1. As3SeS5I (P1, triclinic): r2SCAN+D4 magnetic moment per atom 0.0 μ_B/atom
2. La2Cu2Tl (Cmmm): GGA-PBE ΔEf -0.3 eV/atom
3. lithium calcium arsenide (LiCaAs) (Pnma, orthorhombic): HSE calculated band gap 1.8 eV
4. Gd2Ir5Be2Sn (P4/mbm): PBEsol, Reuss's bound at 300 K BR (300 K, PBEsol) 179 GPa
5. TiAu4 intermetallic (I4/m, tetragonal): GGA-PBE magnetic moment per atom 0.0 μ_B/atom
6. anti-PbCl2-type dicesium sulfide: r²SCAN volume per atom 41 Å³ per atom [expt.: volume = 39.93 Å³/atom (diffraction)]
7. sodium calcium thorium oxide (Na2Ca2ThO5) (C2/m, monoclinic): r²SCAN volume per atom 14 Å³ per atom
8. chromic arsenate (I4_1md, tetragonal), gap: HSE06, wavelength: 589, thickness: 500: r2SCAN with independent particles and HSE06's gap, at long wavelengths index of refraction n(λ → ∞) at the independent-particle level 2.14, independent-particle birefringence Δn in the long-wavelength limit 0.165
9. strontium titanium oxide (Sr3TiO5) (P4/mmm, tetragonal): HSE calculated direct gap Eg^dir 3.54 eV
10. CoTeO4 (P21/c): r2SCAN+U transport spin polarization for the optimal current direction 0.0 %, maximum altermagnetic spin splitting 0.00 eV, average altermagnetic (AM) splitting of opposite-spin bands 0.000 eV, energy of the lowest non-altermagnetic order relative to the lowest altermagnetic order -4.7 meV per magnetic atom
11. Fe3TiO6 (P1): r2SCAN+U theoretical density 5.00 g/cm³
12. TmZrPd4Sn2 intermetallic (P4/mmm, tetragonal): GGA-PBE theoretical density 10.23 g/cm³, density of states at the Fermi energy 0.45 per eV per atom
13. berlinite (AlPO4) (P3121): G₀W₀@r2SCAN minimum direct gap from r²SCAN-based G₀W₀ 9.80 eV, r2SCAN-based G0W0 direct–fundamental gap difference 0.09 eV
14. rubidium silver sulfide (RbAgS) (Cmcm, orthorhombic): GGA-PBE calculated band gap 2.0 eV
15. Bi4TaO8Cl (P4/mmm): r²SCAN magnetic moment per atom 0.0 μ_B/atom
16. AgAsO3 (R-3, rhombohedral): derived from r2SCAN and from AFQMC on cohesion (with the RPA's size correction) cohesive energy density (CED) by auxiliary-field QMC 0.326 eV/Å³
17. magnesium rhodium phosphide (MgRh6P4) (P-6m2, hexagonal): r²SCAN bulk modulus B 222 GPa
18. praseodymium iron cobalt silicide (Pr2Fe3Co6Si9) (I4/mmm, tetragonal): r²SCAN ΔEf -0.5 eV/atom
19. dichromium pentoxide (C2/c, monoclinic), element: Li: r2SCAN+U calculated band gap after filling with lithium 0.31 eV
20. γ-manganese(III) oxide hydroxide: r2SCAN+rVV10 magnetic moment per atom 0.0 μ_B/atom
21. CuFeSeS (P2, monoclinic): r²SCAN magnetic moment per atom 0.0 μ_B/atom
22. HoHg (Pm-3m): r²SCAN volume per atom 25 Å³ per atom [expt.: volume = 24.23 Å³/atom (diffraction)]
23. rubidium copper uranium sulfide (RbCuUS3) (Cmcm, orthorhombic): r²SCAN volume per atom 25 Å³ per atom [expt.: volume = 24.64 Å³/atom (153 K, diffraction)]
24. manganese tin selenide (Mn4SnSe2) (I4/mmm, tetragonal): r²SCAN largest local moment 4.11 μ_B, magnetisation μ0M 0.00 T, E(lowest non-FM order) − E(FM) -300 meV per magnetic atom
25. potassium cobalt manganese sulfide (K2CoMnS4) (Fddd, orthorhombic): r²SCAN calculated band gap 0.2 eV
26. calcium rhodium lead boride (Ca5Rh9Pb2B2) (P-6m2, hexagonal): r²SCAN volume per atom 17 Å³ per atom
27. Cs2GaH4I (P2_1/m, monoclinic): r²SCAN theoretical density 3.73 g/cm³, energy of cohesion 2.49 eV/atom
28. barium tetrapolyphosphate (P-1, triclinic): GGA-PBE theoretical density 3.66 g/cm³, energy above the lowest-energy combination of other phases 110 meV/atom, energy of cohesion 5.56 eV/atom [expt.: Ba3P4O13 (phase not stated): density = 4.1 g/cm³ (Eu-doped)]
29. cotunnite-type titanium(IV) oxide (Pnma, orthorhombic): r²SCAN shear elastic modulus 59 GPa, E 158 GPa [expt.: TiO2 (phase not stated): Young's modulus = 287 GPa (single crystal); TiO2 (rutile, P42/mnm): shear modulus = 109.48 GPa (single crystal, 298 K, Hill average from single-crystal constants, Brillouin scattering)]
30. KCoF4 (Cmcm): r2SCAN+U calculated direct gap Eg^dir 2.74 eV
31. RhIrBe2 intermetallic (I4/mmm, tetragonal): r²SCAN theoretical density 12.17 g/cm³, energy above the lowest-energy combination of other phases -3 meV/atom, energy of cohesion 5.65 eV/atom, density of states at the Fermi energy 0.61 per eV per atom
32. manganese scandium oxide (MnScO3) (P2_1/c, monoclinic): r2SCAN+U (remark: the magnetic order is undecided) largest local moment 3.34 μ_B, magnetisation μ0M 0.88 T, E(lowest non-FM order) − E(FM) 0.0 meV per magnetic atom [expt.: MnScO3 (hexagonal, P63cm): ordered moment = 4 μB (for Mn, 4.2 K, approximate)]